Calculated properties

PBEsol+U+V (U and V by linear response) run on Ba2MgMoO6 (Fm-3m), element: Mo finished: PBEsol+U+V band gap = 3.13 eV; vs experiment: band gap = 2.7 eV (powder, diffuse reflectance)
PBEsol+U+V (U and V by linear response) run on NiSnS2Br2 (R-3m), element: Ni finished: PBEsol+U+V band gap = 1.47 eV